AlB2-type VB2 [P6/mmm], at a pressure of 15 GPa
functional: r2SCAN meta-GGA
resistivity at 300 K: 6.5 μΩ cm
observed: VB2 (P6/mmm) at ambient pressure: resistivity = 16 μΩ cm

B2 MgAg, +2.4% biaxial strain parallel to (110), zero out-of-plane strain
functional: DFT (PBEsol)
resistivity at 300 K: 4.5 μΩ cm
observed: unstrained MgAg (Pm-3m): resistivity = 4.873 μΩ cm

rock-salt TaC, biaxially strained by +0.8% in the (001) plane
functional: DFT (PBEsol)
resistivity at 300 K: 16.3 μΩ cm
observed: unstrained TaC (NaCl type, Fm-3m): resistivity = 30 μΩ cm

rock-salt ScS [Fm-3m]
functional: DFT (PBEsol)
remark: doubtful
resistivity at 300 K: 27.8 μΩ cm
observed: resistivity = 20 μΩ cm (300 K)

L10 NiCu
functional: DFT (PBEsol)
resistivity at 300 K: 4.1 μΩ cm

AlB2-type YB2
functional: r2SCAN meta-GGA
resistivity at 300 K: 14.6 μΩ cm
observed: resistivity = 39 μΩ cm (300 K)

TiW2 [I4/mmm]
functional: DFT (PBEsol)
resistivity at 300 K: 11.9 μΩ cm

ZrPt3 [P63/mmc]
functional: DFT (PBEsol)
remark: doubtful
resistivity at 300 K: 21.0 μΩ cm

W, biaxially strained by -3% in the (001) plane
functional: DFT (PBEsol)
resistivity at 300 K: 4.9 μΩ cm
observed: unstrained W (Im-3m): resistivity = 5.6 μΩ cm (bulk)

HfZrC2 [P4/nmm]
functional: DFT (PBEsol)
resistivity at 300 K: 16.3 μΩ cm

Nb2AlC MAX phase [P63/mmc]
functional: r2SCAN meta-GGA
resistivity at 300 K: 16.2 μΩ cm
observed: resistivity = 39 μΩ cm (211 MAX phase, 300 K)

RuMo [R-3m], in the RuNi lattice
functional: DFT (PBEsol)
resistivity at 300 K: 6.6 μΩ cm

bct In, biaxially strained by +1.5% in the (110) plane
functional: r2SCAN meta-GGA
remark: doubtful
resistivity at 300 K: 9.7 μΩ cm
observed: unstrained In (A6, I4/mmm): resistivity = 8.37 μΩ cm

NbRh3 [Pm-3m], on the lattice of HfRh3
functional: DFT (PBEsol)
resistivity at 300 K: 9.8 μΩ cm

rock-salt ScP [Fm-3m], at 4 GPa
functional: r2SCAN meta-GGA
resistivity at 300 K: 12.6 μΩ cm

rock-salt YS [Fm-3m]
functional: r2SCAN meta-GGA
resistivity at 300 K: 25.7 μΩ cm

CsCl-type SrCd
functional: DFT (PBEsol)
resistivity at 300 K: 20.2 μΩ cm

NbGeSb [P4/nmm]
functional: DFT (PBEsol)
resistivity at 300 K: 36.5 μΩ cm

beta-MoB2, biaxially strained by +1.5% in the (0001) plane
functional: DFT (PBEsol)
resistivity at 300 K: 9.9 μΩ cm
observed: unstrained MoB2 (phase not stated): resistivity = 45 μΩ cm (293 K)

AlB2-type ZrB2 [P6/mmm], +1% biaxial strain in the (10-10) plane, other dimensions held
functional: r2SCAN meta-GGA
resistivity at 300 K: 5.6 μΩ cm
observed: unstrained ZrB2 (AlB2-type hexagonal, P6/mmm): resistivity = 10 μΩ cm (ceramic, 300 K, four-probe ac resistivity)

MoNbAlC [P-6m2]
functional: DFT (PBEsol)
resistivity at 300 K: 20.5 μΩ cm

ZrIr3 [P63/mmc]
functional: DFT (PBEsol)
resistivity at 300 K: 18.7 μΩ cm

C15 LuAl2
functional: DFT (PBEsol)
resistivity at 300 K: 25.1 μΩ cm

TiWN2 [P-6m2]
functional: r2SCAN meta-GGA
remark: doubtful
resistivity at 300 K: 30.9 μΩ cm